ordered AlTe0.5S2.5 (R-3m); r2SCAN+rVV10; ρ_calc 3.42 g/cc; energy above the convex hull of competing phases 121 meV atom⁻¹; cohesion energy 3.84 eV atom⁻¹
Th5Pt4Cd (P4/m); HSE06; computed Eg 0.0 eV
BeF2 (I-42d); r2SCAN; mean atomic volume 12 Å3/atom [experiment: BeF2 (P6222): volume 12.43 Å³/atom (diffraction)]
BeMnSiO4(OH) (P21/c); HSE06; computed direct band gap 3.84 eV
CrP2N5 (Imm2); r2SCAN+rVV10; mean atomic volume 10 Å3/atom
Co8Ni5 (R-3m); r2SCAN; maximum local magnetic moment 2.10 μB; saturation magnetisation μ_0M_s 1.56 T; Fermi-level spin polarization magnitude 54 %; energy change from FM to the most stable non-FM ordering 40 meV per magnetic atom
ordered GaSb0.5As1.5 (R3m); r2SCAN+rVV10; ρ_calc 5.59 g/cc; energy above the convex hull of competing phases 70 meV atom⁻¹; cohesion energy 3.23 eV atom⁻¹; density of states at the Fermi level 0.16 per eV per atom
TiIrF5 (P-1); r2SCAN+U; formation enthalpy -2.8 eV atom⁻¹
Mo3Mn (P4/mmm), (214) surface; r2SCAN; WF 4.1 eV
Y2BeO4 (Fddd); HSE06; computed direct band gap 5.17 eV; computed fundamental gap including spin–orbit effects 5.11 eV
Li3C2I (R3m); diffusion Monte Carlo on cohesion (with LDA's fixed nodes, against r2SCAN); ΔE_coh (DMC − DFT) 0.07 eV atom⁻¹
HfTaFe6 (P-6m2); r2SCAN; maximum local magnetic moment 2.66 μB; saturation magnetisation μ_0M_s 1.34 T; Fermi-level spin polarization magnitude 9 %; energy change from FM to the most stable non-FM ordering 55 meV per magnetic atom
Sr2Mg3O5 (C2/m); r2SCAN; computed direct band gap 4.21 eV
(010)-oriented Cu2MgGeSe4 surface (Pc); r2SCAN+rVV10; surface formation energy 0.5 J/m^2
Be12Sb4O21 (P31m); r2SCAN; ρ_calc 4.53 g/cc; energy above the convex hull of competing phases 17 meV atom⁻¹; cohesion energy 5.53 eV atom⁻¹
cesium iodate (CsIO3) (P21/m); r2SCANh; computed direct band gap 4.86 eV; computed fundamental gap including spin–orbit effects 4.83 eV; ρ_calc 4.34 g/cc; energy above the convex hull of competing phases 59 meV atom⁻¹ [experiment: density 4.83 g/cm³ (monoclinic); CsIO3 (R3m): band gap 4.2 eV (powder)]